Simulation summary

Ag4TeO4S in P213, substitutional C on the S site, 1 in 4 | r2SCAN meta-GGA (remark: doubtful: the moment doesn't fit the electron count, so bands are partly filled on this k-mesh) | calculated maximum gap around the Fermi energy: 0.789 eV | calculated E_gap (HOMO-LUMO): 0.000 eV
Al2TaNbO8 in Cm | mBJ | calculated maximum gap around the Fermi energy: 4.457 eV | calculated E_gap (HOMO-LUMO): 4.457 eV
Sc2InAlN4 in P4mm, Ca substituting for Sc (site 2 of 2), 1 in 8 | DD-RSH-CAM | calculated maximum gap around the Fermi energy: 1.601 eV | calculated E_gap (HOMO-LUMO): 0.000 eV
KCuBi2S4 in P21, substitutional Ca on the K site, 1 in 4 | r2SCAN meta-GGA | calculated maximum gap around the Fermi energy: 0.705 eV | calculated E_gap (HOMO-LUMO): 0.000 eV
K2P3 in Fmmm, substitutional As on the P site (8-fold site), 8.33% As | sX-LDA (remark: doubtful) | calculated maximum gap around the Fermi energy: 0.966 eV
CsO in Cmce, substitutional S on the O site, 1 in 16 | HSE06 hybrid DFT | calculated maximum gap around the Fermi energy: 3.059 eV | calculated E_gap (HOMO-LUMO): 3.059 eV
InAl4PAs4 in R3m, substitutional Se on the As site (site 3 of 4), 1 in 16 | HSE06 hybrid DFT | calculated maximum gap around the Fermi energy: 1.287 eV | calculated E_gap (HOMO-LUMO): 0.000 eV
Sr2AlNbO6 in Fm-3m, substitutional Pb on the Al site, 1 in 4 | DFT (PBEsol) | calculated maximum gap around the Fermi energy: 1.747 eV | calculated E_gap (HOMO-LUMO): 0.000 eV
zircon-type ScVO4 in I41/amd, substitutional W on the Sc site, 1 in 6 | r2SCAN meta-GGA | calculated maximum gap around the Fermi energy: 2.217 eV | calculated E_gap (HOMO-LUMO): 0.228 eV; vs experimental value: undoped ScVO4 (I41/amd): optical gap 3.49 eV (77 K, lowest band of the luminescence excitation spectrum)
langasite-type Ba3Fe3Si2TaO14, neutral Ba vacancy, 46-atom cell | HSE06 hybrid DFT (remark: not the ground state) | calculated maximum gap around the Fermi energy: 1.967 eV | calculated E_gap (HOMO-LUMO): 1.967 eV | total magnetic moment per cell: 28 Bohr magnetons | largest atomic spin magnetic moment: 3.988 Bohr magnetons
CsRbHgSn in Amm2 | r2SCAN meta-GGA | calculated maximum gap around the Fermi energy: 0.458 eV | calculated E_gap (HOMO-LUMO): 0.458 eV
GeSi5 in Pm | HSE06 hybrid DFT | calculated maximum gap around the Fermi energy: 0.898 eV | calculated E_gap (HOMO-LUMO): 0.898 eV
M'-type LuTaO4, substitutional Sb on the Lu site, 1 in 4 | r2SCAN meta-GGA | calculated maximum gap around the Fermi energy: 3.040 eV | calculated E_gap (HOMO-LUMO): 3.040 eV
Ca2CoTeO6 in P21/c | HSE12s | calculated maximum gap around the Fermi energy: 4.274 eV | calculated E_gap (HOMO-LUMO): 4.274 eV | largest atomic spin magnetic moment: 2.755 Bohr magnetons; vs experimental value: ordered moment 2.37 μB (for Co, at 2.2 K, by neutron diffraction, on a powder)
FrCuCl3 in C2/c, neutral Cl vacancy (5-fold site), 30-atom cell | HSE06 hybrid DFT | calculated maximum gap around the Fermi energy: 2.434 eV | calculated E_gap (HOMO-LUMO): 0.399 eV | total magnetic moment per cell: 5 Bohr magnetons | largest atomic spin magnetic moment: 0.665 Bohr magnetons
Pb2ZrTiO6 in Cm, neutral Pb vacancy (5-fold site), 40-atom cell | HSE06 hybrid DFT | calculated maximum gap around the Fermi energy: 2.235 eV | calculated E_gap (HOMO-LUMO): 1.795 eV
BaCO3 in Imm2 | MN12-SX | calculated maximum gap around the Fermi energy: 5.544 eV | calculated E_gap (HOMO-LUMO): 5.544 eV
Al4CO4 in Cmc21, substitutional Pb on the Al site (site 3 of 3), 3.12% Pb | N12 | calculated maximum gap around the Fermi energy: 1.950 eV | calculated E_gap (HOMO-LUMO): 0.531 eV
natisite-type Na2TiGeO5, neutral O vacancy (1-fold site), 36-atom cell | HSE06 hybrid DFT | calculated maximum gap around the Fermi energy: 3.177 eV | calculated E_gap (HOMO-LUMO): 2.032 eV
wollastonite-type CaGeO3 | optB88-vdW | calculated maximum gap around the Fermi energy: 3.655 eV | calculated E_gap (HOMO-LUMO): 3.655 eV
Ca2VO3 in Immm, neutral O vacancy (site 2 of 2), 36-atom cell | DD-RSH-CAM | calculated maximum gap around the Fermi energy: 3.160 eV | calculated E_gap (HOMO-LUMO): 3.160 eV | total magnetic moment per cell: 0.000 Bohr magnetons | largest atomic spin magnetic moment: 2.476 Bohr magnetons
GaAl6P2As5 in Imm2, S substituting for As (site 4 of 5), 1 in 10 | SG4 | calculated maximum gap around the Fermi energy: 0.879 eV | calculated E_gap (HOMO-LUMO): 0.000 eV
SrCO3 in Ama2, substitutional Ge on the C site, 1 in 6 | DFT (PBEsol) | calculated maximum gap around the Fermi energy: 3.833 eV | calculated E_gap (HOMO-LUMO): 3.833 eV
MgNb2O6 in P21/c, neutral O interstitial, 36-atom cell | HSE06 hybrid DFT | calculated maximum gap around the Fermi energy: 4.045 eV | calculated E_gap (HOMO-LUMO): 4.045 eV; vs experimental value: undoped MgNb2O6 (Pbcn): optical gap 4.2 eV (single crystal, 15 K, optical absorption edge)